First-principles data

Within DFT-PBE, Mg2MnH7 (Fmm2) is found to have a volume of 7.4 Å³/atom.
ScSbSe3 (Pnma) was studied in r²SCAN+rVV10, where its shear modulus equals 19 GPa and its Young's modulus equals 49 GPa.
Within DFT-HSE06, trigonal CaMg4ZnP4 (P3m1, no. 156) is found to have a theoretical least direct gap of 2.19 eV.
orthorhombic Ba15Ni2P2 (Immm, no. 71) was studied in DFT-r2SCAN, where its density equals 3.56 g/cm³, its cohesive energy equals 2.67 eV/atom and its states at Fermi level equals 0.86 per eV per atom.
FeOCl (Pmmn) was studied in r²SCAN+U+rVV10, where its largest atomic moment equals 3.89 μB, its magnetisation equals 0.00 T and its lead of parallel spins over the best other order equals -112 meV per magnetic atom.
rhombohedral Sb2TeSe2 (R3m, no. 160) was studied in r²SCAN+D4, where its density equals 6.01 g/cm³ and its energy above competing phases equals 10 meV/atom.
When TaRu (Pm-3m) is measured, the volume is 16.19 Å³/atom (diffraction). Within DFT-PBEsol, B2 TaRu is found to have a volume of 15.5 Å³/atom.
tetragonal FePbAs (P4/nmm, no. 129) was studied in r²SCAN+rVV10, where its volume equals 21.2 Å³/atom.
Within r²SCAN+rVV10, trigonal SbSiI7 (P-3, no. 147) is found to have a net moment of 0.00 μB/atom.
When VFe (Pm-3m) is measured, the saturation moment per atom is 0.49 μB (CuZn type, 0 K, ordered state). Within DFT-PBE, cubic VFe (Pm-3m, no. 221) is found to have a net moment of 0.40 μB/atom.
Within r²SCAN+U, tetragonal RaBaFeWO6 (I-4m2, no. 119) is found to have a net moment of 0.00 μB/atom.
tetragonal SrZnCl4 (I41/a, no. 88) was studied in G0W0@r²SCAN (with r²SCAN's spin-orbit coupling added), where its theoretical least direct gap by G0W0 with spin-orbit coupling equals 7.49 eV and its theoretical excess of the least direct gap over the band gap by G0W0 with spin-orbit coupling equals 0.00 eV.